SevenNet-l3i5 (machine-learned potential) predicts that AlB2-type TiB2 (P6/mmm) has a GH of 179.8 GPa, a Young's modulus E in the Hill approximation of 435.6 GPa, a C11 of 556.1 GPa, a C12 of 154.7 GPa, a C13 of 138.0 GPa and a C33 of 349.2 GPa. Experiment gives TiB2 (P6/mmm) a shear modulus of 238 GPa (typical polycrystalline ceramic, density 4.48 g/cm3), a Young's modulus of 560 GPa (hexagonal), a C11 of 671 GPa (hexagonal), a C12 of 48 GPa (single crystal, dynamic resonance), a C13 of 95.25 GPa (single crystal, 300 K) and a C33 of 440 GPa (single crystal). MACE-MPA-0 (machine-learned potential) predicts that tetragonal AuCuIn₄ (I422) has a GH of 13.02 GPa, a Young's modulus E in the Hill approximation of 36.44 GPa, a C11 of 80.05 GPa, a C12 of 49.93 GPa, a C13 of 48.51 GPa and a C33 of 89.91 GPa. PET-OMAD-S (machine-learned potential) predicts that cubic La₃Sn (Pm3̄m) has a GH of 20.70 GPa, a Young's modulus E in the Hill approximation of 54.15 GPa, a C11 of 67.55 GPa, a C12 of 36.65 GPa, a C44 of 25.19 GPa and a νH of 0.308. PET-OMat-S (machine-learned potential) predicts that tetragonal YAl₇N₈ (P4/mmm) has a GH of 163.4 GPa, a Young's modulus E in the Hill approximation of 386.8 GPa, a C11 of 434.6 GPa, a C12 of 19.88 GPa, a C13 of 136.2 GPa and a C33 of 385.7 GPa. SevenNet-0 (machine-learned potential) gives FeNi2 (Cmcm) a GH of 50.11 GPa, a Young's modulus E in the Hill approximation of 135.4 GPa, a maximum phonon frequency at Γ (simulation cell) of 272.6 cm⁻¹ and an E − E(I4/mmm ordering) of -52.37 meV atom⁻¹. PET-OMat-S (machine-learned potential) predicts that tetragonal Pb₃SnS₂Te₂ (P4/mmm) has a GH of 22.14 GPa, a Young's modulus E in the Hill approximation of 57.45 GPa, a C11 of 75.71 GPa, a C12 of 50.03 GPa, a C13 of 15.79 GPa and a C33 of 110.7 GPa. PET-OMAD-S (machine-learned potential) predicts that tetragonal SnSi₄Ge₅ (I4̄m2) has a GH of 36.92 GPa, a Young's modulus E in the Hill approximation of 94.02 GPa, a C11 of 126.6 GPa, a C12 of 30.79 GPa, a C13 of 50.55 GPa and a C33 of 104.6 GPa. PET-OMat-S (machine-learned potential) predicts that orthorhombic InBAsP (Pmn2₁) has a GH of 50.54 GPa and a Young's modulus E in the Hill approximation of 125.8 GPa. GFN1-xTB (tight binding) predicts that hexagonal CoSi (P6₃/mmc) has a GH of 57.10 GPa, a Young's modulus E in the Hill approximation of 155.1 GPa and a total-energy difference E − E_P213 of -4.17 meV atom⁻¹. PET-OMAD-S (machine-learned potential) gives hexagonal MoB₂ (P6₃/mmc) a GH of 200.4 GPa, a Young's modulus E in the Hill approximation of 482.6 GPa, a C11 of 480.4 GPa, a C12 of 161.9 GPa, a C13 of 104.5 GPa and a C33 of 777.3 GPa. Experimentally, MoB2 (phase not stated) has a Young's modulus of 569 GPa. LDA predicts that wurtzite GaN (P63mc) has a GH of 111.4 GPa, a Young's modulus E in the Hill approximation of 281.6 GPa, a C11 of 360.3 GPa, a C12 of 135.4 GPa and a C13 of 98.76 GPa. Measurements on it find a shear modulus of 120 GPa (isotropic average), a Young's modulus of 308 GPa (single crystal), a C11 of 390 GPa (wurtzite, single crystal, bulk), a C12 of 145 GPa (single crystal, 300 K) and a C13 of 106 GPa (single crystal, 300 K). PET-OMat-S+D3(BJ) (machine-learned potential) gives monoclinic NaMg₄LaAs₄ (P2/m) a GH of 34.17 GPa and a Young's modulus E in the Hill approximation of 84.19 GPa. MACE-MPA-0 (machine-learned potential) gives hexagonal NiInSn₂ (P6̄m2) a GH of 17.42 GPa, a Young's modulus E in the Hill approximation of 47.35 GPa, a C11 of 81.67 GPa, a C12 of 50.02 GPa, a C13 of 45.17 GPa and a C33 of 64.95 GPa. r²SCAN predicts that ZrVCN (P4/mmm) (on the lattice of ZrNbCN) (remark: doubtful) has a GH of 139.5 GPa, a Young's modulus E in the Hill approximation of 330.4 GPa, a C11 of 408.4 GPa, a C12 of 62.91 GPa, a C13 of 62.95 GPa and a C33 of 376.4 GPa. PET-OMat-S (machine-learned potential) gives trigonal Zn₄S₂SeTe (P3m1) a GH of 25.88 GPa, a Young's modulus E in the Hill approximation of 67.27 GPa, a C11 of 90.24 GPa, a C12 of 39.68 GPa, a C13 of 33.69 GPa and a C33 of 109.9 GPa. PET-OMat-S (machine-learned potential) gives monoclinic HfZr₃Si₃Ge (Pm) a GH of 81.31 GPa and a Young's modulus E in the Hill approximation of 203.3 GPa.